{"formula": "beta-Ga2O3", "sg": "C2/m", "xc": "DFT (r2SCAN)", "cell volume per atom [A^3/atom]": 10.5, "experiment": "volume = 10.44 Å³/atom (273 K, diffraction)"}
{"formula": "MgRhCuSn", "sg": "F-43m", "xc": "hybrid DFT (HSE06)", "formation energy per atom [eV atom⁻¹]": -0.46}
{"formula": "Hf2VAu", "sg": "P4/mmm", "xc": "DFT (r2SCAN)", "average Fermi velocity [10⁵ m/s]": 3.459, "directionally averaged bare plasma frequency [eV]": 4.635, "Drude plasma frequency for light polarized in the basal plane [eV]": 5.017, "Drude ħω_p (c-axis component) [eV]": 3.758, "direction-averaged ρλ [10⁻¹⁶ Ω m²]": 9.318, "in-plane ρλ product [10⁻¹⁶ Ω m²]": 8.125}
{"formula": "Cs2PtCl2Br2", "sg": "Pmm2", "case": "-1% biaxial strain in the (001) plane", "xc": "hybrid DFT (HSE06)", "lowest zone-center optical phonon frequency (negative if imaginary) [cm^-1]": 47.05}